Calculated properties

formula, space group, theory, cell volume per atom [Å^3/atom], experiment
Mg-Au-Sn compound MgAu4Sn5, "P3m1, No. 156", DFT-r2SCAN, 23.5, -
K2MgCoF6, Fm-3m, r2SCAN+U, 13.0, -
Ca2C3, C2/m, DFT-r2SCAN, 14.6, -
CsAgO2 (cesium silver oxide), "Cmcm, No. 63", DFT-r2SCAN, 24.4, -
Sr2ScVO6, Fm-3m, DFT-r2SCAN, 12.2, -
Zr4H (zirconium hydride), "Pm-3m, No. 221", DFT-r2SCAN, 18.9, -
Hf4Os5Si (hafnium osmium silicide), "P4/mmm, No. 123", DFT-r2SCAN, 16.2, -
Co2O3 (cobalt oxide), "Pbcn, No. 60", r2SCAN+U, 8.2, -
Cl3FeOZn, "P-4m2, No. 115", r2SCAN+U+rVV10, 21.5, -
CrRu2O6 (chromium ruthenium oxide), "P42/mnm, No. 136", DFT-PBEsol, 9.9, -
BiCoIrO6 (bismuth cobalt iridium oxide), "P312, No. 149", DFT-r2SCAN, 12.0, -
AgTaO3, R-3, DFT-r2SCAN, 13.6, AgTaO3 (R3c): volume = 12.10 Å³/atom (diffraction)
SrAcCo2O6, P4/mmm, DFT-r2SCAN, 11.5, -
Li-Ni-Ir-Ga compound Li3Ni4IrGa2, "R-3m, No. 166", DFT-r2SCAN, 11.3, -
laffittite (AgAsHgS3), -, DFT-PBE, 23.6, volume = 21.86 Å³/atom (diffraction)
Tm4Nb2O11 (thulium niobium oxide), "P1, No. 1", DFT-PBE, 12.2, -